Computed values

- ordered Mg0.2Cd0.4Zn0.4O in No. 160, biaxial ε∥ = -2%, (10-10) plane: SevenNet-0+D3(BJ) (machine-learned potential) E(ε) − E(0) 5.031 meV per atom, mean in-plane stress (negative in compression) -2.894 GPa
- ordered Sc0.5Ga0.5N in No. 25: PET-OMat-S (machine-learned potential) formation energy from the elements -0.96 eV per atom
- intermetallic FeRhPt4 in No. 38: HSE06 (remark: doubtful) average volume per atom 14.7 Å³ per atom
- Ga in Cmcm, at 12 GPa: r2SCAN (remark: without LO-TO splitting) highest optical phonon frequency at Γ 235 cm^-1; vs measured: Ga (Cmce) at ambient pressure: highest zone-centre phonon = 246 cm⁻¹ (Raman scattering)
- gold aluminum sulfide AuAlS2 in No. 84: PBEsol+D3(BJ) formation energy from the elements -0.63 eV per atom
- scandium tungsten nitride Sc2WN4 in No. 70: HSE06 calculated smallest valence-to-conduction band gap at the same k-point 1.733 eV
- ordered Cs0.5Li0.5AgBr2 in No. 23: PBEsol CBM effective mass 0.50 m_e
- F4LuS4Sc3 in No. 107: PBE0+SOC bulk modulus B 125 GPa